Simulation summary

1. CrSi [P4/nmm, tetragonal], (100) surface plane, thickness t = 10.5 Å: r²SCAN (remark: doubtful) γ_surf 2.2 J/m2
2. Mo3Se4Te2 [Cm, monoclinic]: rVV10 incompressibility 46 GPa
3. Heusler ScPd2Sn [Fm-3m, cubic], (110) surface plane, thickness t = 11.5 Å: HSE06 calculated bandgap energy 0.0 eV [observed: bulk ScPd2Sn (Fm-3m): band gap = 0 eV (a metal, no gap)]
4. C15 NbCr2 [Fd-3m, cubic], Ga_{Cr}, on 1 of 16 sublattice sites: PBEsol average DOS within approximately ±0.4 eV of the Fermi level 0.978 states/eV per atom
5. Pt2Pd13 [P-1], neutral Pd vacancy (site 6 of 7), 30-atom cell: mBEEF average DOS within approximately ±0.4 eV of the Fermi level 1.569 states/eV per atom
6. TiRu2Si, (110) film, about 15 Å thick, with Pb for the outermost Si: vdW-DF3-opt2 calculated bandgap energy 0.0 eV
7. MnCo5Ga6 [Immm, orthorhombic], neutral V_{Ga} (14-fold site), 24-atom supercell, elemental reference states: PET-OMat-S (machine-learned potential) energy of formation 1.6 eV
8. Pt5Ag6 [C2/m, monoclinic], (100) surface plane, thickness t = 9.1 Å: r²SCAN γ_surf 1.7 J/m2